How well do first-principles methods describe stannite Cu2HgGeS4 (I-42m)?

### Lattice constant a
| source | value | notes |
|---|---|---|
| DFT (PBEsol) | 5.463 Å | calculated |
| hybrid DFT (HSE06) | 5.519 Å | calculated |
| DFT (r2SCAN) | 5.507 Å | calculated |
| expt. | 5.48 Å | powder X-ray diffraction |
| expt. | 5.49 Å | stannite, 300 K |
| expt. | 5.487 Å | stannite, 300 K |

### Density
| source | value | notes |
|---|---|---|
| r2SCANh | 5.53 g/cm³ | calculated |
| DFT (PBEsol) | 5.625 g/cm³ | calculated |
| r2SCAN+rVV10 | 5.59 g/cm³ | calculated |
| hybrid DFT (HSE06) | 5.44 g/cm³ | calculated |
| DFT (PBE) | 5.34 g/cm³ | calculated |
| DFT (r2SCAN) | 5.515 g/cm³ | calculated |
| expt. | 5.5339 g/cm³ | low-temperature tetragonal, calculated from X-ray cell |
| expt. | 5.53 g/cm³ | stannite, 300 K, X-ray |

### Lattice constant c
| source | value | notes |
|---|---|---|
| DFT (PBEsol) | 10.46 Å | calculated |
| hybrid DFT (HSE06) | 10.6 Å | calculated |
| DFT (r2SCAN) | 10.49 Å | calculated |
| expt. | 10.543 Å | stannite, 300 K |
| expt. | 10.55 Å | stannite, 300 K |
| expt. | 10.532 Å | powder X-ray diffraction |
| expt. | 10.542 Å | diffraction |

### Melting point
| source | value | notes |
|---|---|---|
| DFT (PBEsol) | 962.8 K | calculated |
| expt. | 907 °C, or 1180 K | congruent |
| expt. | 936 °C, or 1209 K | congruent |

### Volume
| source | value | notes |
|---|---|---|
| vdW-DF-C09 | 20.04 Å³/atom | calculated |
| DFT (PBE) | 20.54 Å³/atom | calculated |
| r2SCAN+D3(BJ)-ATM+SOC | 19.59 Å³/atom | calculated |
| DFT-LDA | 18.94 Å³/atom | calculated |
| PBE0 | 20.06 Å³/atom | calculated |
| PET-MAD-S 1.6 (machine-learned potential) | 19.9 Å³/atom | calculated |
| DFT (PBEsol) | 19.46 Å³/atom | calculated |
| optB88-vdW | 20.53 Å³/atom | calculated |
| hybrid DFT (HSE06) | 20.18 Å³/atom | calculated |
| HSE12+SOC | 20.07 Å³/atom | calculated |
| DFT (r2SCAN) | 19.89 Å³/atom | calculated |
| r2SCANh | 19.83 Å³/atom | calculated |
| SevenNet-l3i5 (machine-learned potential) | 20.48 Å³/atom | calculated |
| HSE12s | 20.25 Å³/atom | calculated |
| expt. | 19.84 Å³/atom | diffraction |